First-principles data

crystal & symmetry & case & functional & remark & electron affinity (EA) [eV] & experiment \\
\hline
(1 0 0)-oriented beta-Ga$_2$O$_3$ surface & No. 12 & 17.9 Å thick & HSE06@PBE & - & 4.41 & electron affinity = 4 eV (single crystal, (100) face, photoemission spectroscopy) \\
Bi1 I6 Sb1 & No. 146 & atomically thin sheet, 1L & HSE06@PBE & - & 3.66 & - \\
2H β-GaSe & - & atomically thin sheet, 3L & r²SCAN+D3(BJ) & - & 3.86 & GaSe (phase not stated): electron affinity = 3.35 eV \\
YSc2N3 & Immm & (010) surface, 4.7 Å film & DFT-HSE06 & - & 2.06 & - \\
(11-20)-oriented h-MgO surface & - & 8.8 Å thick & DFT-PBE & - & 2.28 & MgO (Fm-3m): electron affinity = 1.2 eV \\
(1 1 0)-oriented thortveitite-type Mg$_2$As$_2$O$_7$ surface & - & 15.5 Å thick & DFT-PBEsol & - & 4.43 & - \\
ordered SnSe$_{1.25}$S$_{0.75}$ & No. 8 & atomically thin sheet, 2L & PBE+D3(BJ) & doubtful & 5.26 & - \\
1T-HfSe$_2$ & No. 164 & atomically thin sheet, 1L & DFT (LDA) & - & 5.19 & - \\
Nb2O5 & Pmmn & (010) surface, 19.3 Å film & DFT-r2SCAN & - & 4.43 & Nb2O5 (phase not stated): electron affinity = 4.25 eV (from conduction band minimum versus vacuum) \\
wurtzite ZnO & P63mc & (10-10) surface, 11.4 Å film & HSE06@PBE & - & 4.87 & electron affinity = 4.6 eV ((10-10) face) \\
(1 1 0)-oriented In1 Sb1 surface & - & 13.9 Å thick & PBE+D3(BJ) & - & 3.92 & electron affinity = 4.59 eV (single crystal, (110) face, photoelectric threshold minus gap) \\
(1 1 0)-oriented As1 Nb1 surface & No. 109 & 8.5 Å thick & TPSS & - & 3.93 & - \\